Computed values

compound & space group & system & theory & remark & result & experiment \\
\hline
AuCu3-type ScGa₃ & - & - & r2SCAN meta-GGA & doubtful & average DOS within approximately ±0.2 eV of the Fermi level 0.422 states/eV per atom; average v_F 6.307 10⁵ m/s & - \\
orthorhombic VMnB & Fmmm & same cell size and shape as NbMnB & r2SCAN meta-GGA & - & average DOS within approximately ±0.2 eV of the Fermi level 0.812 states/eV per atom; spin polarization ratio near the Fermi energy 10.32 %; largest atomic spin magnetic moment 2.628 μB & - \\
monoclinic RuCo & Pm & under biaxial strain of +1.5% in the (001) plane & DFT-LDA & - & average DOS within approximately ±0.2 eV of the Fermi level 1.436 states/eV per atom; spin polarization ratio near the Fermi energy -5.59 %; largest atomic spin magnetic moment 1.249 μB & - \\
orthorhombic NiVAs₂ & Pmn2₁ & - & DFT (PBE) & - & average DOS within approximately ±0.2 eV of the Fermi level 0.612 states/eV per atom; spin polarization ratio near the Fermi energy -35.70 %; largest atomic spin magnetic moment 0.710 μB & - \\
BAlSb2 & P3m1 & - & WC & - & average DOS within approximately ±0.2 eV of the Fermi level 0.108 states/eV per atom & - \\
eta-Cu₂In & - & - & r2SCAN meta-GGA & - & average DOS within approximately ±0.2 eV of the Fermi level 0.172 states/eV per atom & - \\
cubic MoCo₂ & Fd3̄m & under biaxial strain of -1.2% in the (001) plane & DFT (PBEsol) & - & average DOS within approximately ±0.2 eV of the Fermi level 1.681 states/eV per atom; spin polarization ratio near the Fermi energy -16.01 %; largest atomic spin magnetic moment 0.492 μB; ⟨σ_∥⟩ (tension positive) -5.903 GPa & - \\
AlB2-type MgB₂ & P6/mmm & - & DFT-LDA & - & average DOS within approximately ±0.2 eV of the Fermi level 0.230 states/eV per atom; average v_F 8.483 10⁵ m/s; VRH shear modulus G 130.2 GPa; E_VRH 307.5 GPa; c11 457.7 GPa; c12 67.77 GPa & shear modulus 115.6 GPa (polycrystal, 295 K, resonant ultrasound spectroscopy), Young's modulus 273.5 GPa (ceramic, resonant ultrasound spectroscopy) \\